Simulation summary

When FeGa3 (space group P42/mnm) is calculated with revPBE, the V/N is 16 A^3/atom. Measurements on it find a volume of 16.12 Å³/atom (diffraction).

When monoclinic V$_6$O$_{13}$ (space group C2/m) is calculated with vdW-DF3-opt2, the V/N is 11 A^3/atom. When V6O13 (C2/m) is measured, the volume is 11.49 Å³/atom (diffraction).

We ran r²SCAN+rVV10 on marshite (CuI) and found that its cell parameter a is 5.981 Å. Experiment gives it a = 6.06 Å (zincblende).

We ran OFR2 on tetragonal Ru$_2$Ge$_3$ and found that its computed minimum direct band gap is 0.43 eV. In the lab, Ru2Ge3 (P-4c2) shows a band gap of 0.34 eV (tetragonal high-temperature phase, high-temperature phase, gap derived from resistivity, resistivity vs temperature).